Simulation summary

Formula; Space group; Method; Volume [Å³ per atom]; measured
K4NaBi2; R-3m; r²SCAN+rVV10; 40; -
hexagonal BeZrB; #187; r²SCAN; 12; -
tetragonal BiSrKBr2; #129; r²SCAN+rVV10; 33; -
rhombohedral Co3Ti2Si; #166; r²SCAN; 12; -
hexagonal TaZrB4; #191; r²SCAN; 10; -
orthorhombic In2Ca3N4; #58; r²SCAN; 15; -
tetragonal ZnCuSrH; #129; r²SCAN; 19; -
RbKNa; P4/nmm; vdW-DF3-opt2; 66; -
V2WOs2Si; P-3m1; r²SCAN; 13; -
tetragonal BeGeN2; #115; r²SCAN; 9; -
tetragonal AgCsTe; #129; r²SCAN+rVV10; 35; -
orthorhombic AlMg2SbTe2; #44; r²SCAN+rVV10; 32; -
Ir2GeSi; P21/m; GGA-PBEsol; 15; -
monoclinic barium diselenide (BaSe2); #15; r²SCAN+rVV10; 33; volume = 33.10 Å³/atom (diffraction)
monoclinic Mg4H7F; #8; HSE; 16; -
rhombohedral HgBi2Te4; #166; vdW-DF-cx; 32; -
ZrAs; Fm-3m; r²SCAN; 20; ZrAs (P63/mmc): volume = 20.16 Å³/atom (diffraction)
CdSb2Po2Br4; P3m1; HSE06+D3; 31; -
orthorhombic NiCo2GdB2; #65; r²SCAN; 11; -
orthorhombic CdAs; #61; r²SCAN+rVV10; 24; -
orthorhombic NaMoO6As; #29; r²SCAN; 14; -
tetragonal OsLiB; #129; r²SCAN+rVV10; 13; -
trigonal yttrium oxide carbodiimide (Y2O2(CN2)); #164; r²SCAN+D4; 14; -
cubic Be8Cu7Co; #221; r²SCAN; 9; -
triclinic Sc4Se4S; #2; r²SCAN; 22; -
PrAgBr4; P3; r²SCAN+rVV10; 27; -
rhombohedral SnCd6Sc2C; #166; GGA-PBEsol; 20; -
Cu5Zn4Ga; P4/mmm; r²SCAN; 13; -
CaMgGa3; I-4m2; r²SCAN; 21; -
trigonal Cd2CaSb2; #164; r²SCAN; 29; volume = 28.44 Å³/atom (diffraction)
monoclinic CoCuEu2O6; #12; r²SCAN+U; 11; -
monoclinic CsSbCO3F2; #4; r²SCAN; 19; -